ZrPdAs (Pmmn): calculated and measured properties

### Volume
| source | value | notes |
|---|---|---|
| r2SCAN | 17.23 Å³/atom | calculated |
| measured | 16.72 Å³/atom | diffraction |